DFT results

According to r2SCAN+rVV10, SnHo4Te3 (space group I4/mmm, no. 139) (remark: 4f moments left out) has a net magnetic moment μ of 0.00 Bohr magnetons per atom.

At the r2SCAN meta-GGA level, beryllium diboride (space group P63mc, no. 186) shows a formation enthalpy of -0.05 eV/atom. Experiment gives BeB2 (phase not stated) a formation enthalpy of -15.5 kcal/mol (298 K).

At the r2SCAN meta-GGA level, Zn2SnSiN4 (space group Pc) shows an interband spacing to the next-higher band at the electron band edge of 2.30 eV, a smallest separation ΔE_min to the next band for near-edge hole states of 0.04 eV, a hole effective mass in the lightest direction of 0.85 m0, a m_h* along the heaviest direction of 1.70 m0, a magnitude of the exchange splitting of the valence band edge of 0.00 eV and a vertical energy spacing from the valence band edge to the next band below of 0.44 eV.

According to HSE06 hybrid DFT, GaSiSe (space group R-3m, no. 166) has a theoretical electronic band gap of 1.56 eV.

At the HSE06 hybrid DFT level, ZrTiRu4Sn2 (space group P4/mmm) shows a theoretical electronic band gap of 0.56 eV.

According to r2SCAN's bands fitted to HSE06's (with spin-orbit coupling), CdTe3 (space group C2/c, no. 15) (temperature: 600, bands: hse06, carriers: holes, doping: 19) has a SOC-included HSE06 gap of the input bands of 0.38 eV.

At the perturbation theory (r2SCAN) level, TlInS2-III (space group P63/mmc) (temperature: 600, bands: hse06, carriers: electrons, doping: 19) shows an ε_∞ (AMSET input) of 8.8.

At the r2SCAN+U level, CuCaO2 (space group Cmmm, no. 65) shows a mass per unit volume of 4.79 g cm⁻³ and an energy relative to competing phases of 54 meV/atom.

At the r2SCAN meta-GGA level, a (10-12)-oriented surface of vanadium(II) selenide (space group P63/mmc, no. 194) shows a γ_surf of 1.00 J/m2.

According to r2SCAN meta-GGA, HgCdBe2Te4 (space group I-42m) has a mass per unit volume of 6.13 g cm⁻³, an energy relative to competing phases of 58 meV/atom and a cohesive energy of the solid of 2.64 eV/atom.

According to DFT (PBEsol), a (013)-oriented surface of MgScHo (space group Pnma, no. 62) has a γ_surf of 1.07 J/m2.

According to r2SCAN meta-GGA, Mo3CsS3 (space group P63/m, no. 176) has an absolute reflectance anisotropy between polarizations at 555 nm of 16 points.

At the r2SCAN+rVV10 level, MgCdZn2Te4 (space group Pm) shows a mass per unit volume of 5.20 g cm⁻³, an energy relative to competing phases of 25 meV/atom and a cohesive energy of the solid of 2.68 eV/atom.

According to DFT (PBEsol), Ti8N7 (space group Fmmm, no. 69) has a logarithmic average phonon frequency ω_log of 39.9 meV, a London magnetic penetration depth of the defect-free crystal of 60 nm, an intrinsic coherence length ξ_0 of 166 nm, a superconducting gap anisotropy on the Fermi surface of 51 % and a product λ⟨ω²⟩ of EPC constant and mean square phonon frequency of 1060 meV².

At the HSE06 hybrid DFT level, Al6AgCu5Si11P20Se4 (space group P1, no. 1) shows a theoretical electronic band gap of 2.02 eV.

According to r2SCAN+U, Mn3Ta2O8 (space group I41/a) has a modulus of elasticity in shear of 47 GPa and a tensile modulus of 126 GPa.

At the r2SCAN+rVV10 level, KAuH3 (space group I4/mmm) shows a formation enthalpy of -0.23 eV/atom.

At the r2SCAN meta-GGA level, Sc3Ta5B18 (space group R32) shows a formation enthalpy of -0.80 eV/atom.

According to r2SCAN+rVV10, ZnCu2Li6Ge3 (space group Imm2, no. 44) has an absolute reflectance anisotropy between polarizations at 633 nm of 6 points and a red-green coordinate a* minus yellow-blue coordinate b* of 58.

According to Boltzmann equation in PET-MAD, on a structure that the potential relaxed and DFT didn't, Mo3Zn2O8 (space group P63mc, no. 186) (temperature: 300) has a fractional contribution of the wave-like channel to κ_ph at T = 300 K from the BTE using a machine-learning potential (MLP) of 3.19 %, a 4ph share of the total scattering rate of heat-carrying phonons at 300 K (phonon BTE with an ML potential) of 5.4 %, a mean free path above which phonons carry half of the heat at 300 K (Boltzmann transport, machine-learned potential) of 53.0 nm, a lattice thermal conductivity along the a axis at 300 K from the Boltzmann transport equation with a machine learning interatomic potential of 10.87 W/(m K), a κ_lat along the b axis at 300 K from the phonon Boltzmann equation with a machine-learned potential of 10.87 W/(m K) and a c-axis lattice thermal conductivity at 300 K from the Boltzmann transport equation with a machine-learned potential of 6.24 W/(m K).

According to r2SCAN meta-GGA, a (11-22)-oriented surface of BaGe3 (space group P63/mmc, no. 194) has a γ_surf of 0.41 J/m2.

At the HSE06 hybrid DFT level, cubic spinel In5CuS8 shows a theoretical electronic band gap of 1.08 eV. Experimentally, In5CuS8 (alloy, Fd-3m) has a band gap of 1.3 eV (optical absorption).

At the r2SCAN+rVV10 level, InRhNbLi (space group F-43m, no. 216) shows a formation enthalpy of -0.44 eV/atom.

At the TASK level, GaAgCs2Br4Cl2 (space group I4/mmm, no. 139) shows a TASK-calculated energy separation between the lowest direct gap and the fundamental gap of 0.00 eV.